high-temperature tetragonal NbPO5 was studied in RPBE, where its cell volume per atom equals 13.1 Å³ per atom. Experiment gives NbPO5 (P4/n) a volume of 11.97 Å³/atom (diffraction).